When LiCu2AsS4 (I-42m) is calculated with hybrid DFT (HSE06), the calculated direct gap Eg^dir is 1.78 eV.

When the (110) face of copper aluminium ditelluride (CuAlTe2) (I-42d) is calculated with DFT (r2SCAN), the surface energy per unit area is 0.4 J m-2.

We ran DFT (r2SCAN) on NiIrO4 (I4_1md) and found that its B0 is 227 GPa.

When NaB3S5 (P1) is calculated with r2SCAN+rVV10, the B0 is 31 GPa.

We ran DFT (r2SCAN) on ZrMnOs (Imma) and found that its calculated density is 11.40 g/cm3, its ΔE vs. competing phases is 3 meV atom⁻¹, its E_coh per atom is 6.09 eV atom⁻¹ and its DOS at the Fermi level is 0.76 per eV per atom.

When AgPt2Se3 (P-3m1) is calculated with hybrid DFT (HSE06), the calculated direct gap Eg^dir is 0.68 eV and the bandgap calculated with spin–orbit coupling (SOC) is 0.50 eV.

We ran r2SCAN+rVV10 on CaFe2O4-type strontium indium oxide and found that its calculated density is 6.88 g/cm3, its ΔE vs. competing phases is -80 meV atom⁻¹ and its E_coh per atom is 4.98 eV atom⁻¹.

We ran r2SCANh on cubic spinel zinc indate and found that its heat of formation is -1.8 eV atom⁻¹.

When BNT (NaBiTi2O6) (R3) is calculated with hybrid DFT (HSE06), the calculated direct gap Eg^dir is 4.14 eV. Experimentally, Bi0.5Na0.5TiO3 (rhombohedral perovskite, R3c) has a band gap of 3.3 eV.

When Ti2N (P-31m) is calculated with DFT (r2SCAN), the net spin moment is 0.0 Bohr magnetons per atom.

When Zr3Fe4Sn4 (Pnma) (u: 4.0, double counting: fixed, bands: r2scan, kelvin: 600) is calculated with r2SCAN+DMFT at 600 K with U = 4 eV and a fixed double counting, the minimum of the magnetic-ion character at the VBM and at the CBM (DMFT, 0 if gapless or if the gap is set by a wide band) is 0.00 %.

We ran DFT (r2SCAN) on NaCuS2 (Pnnm) and found that its heat of formation is -0.6 eV atom⁻¹.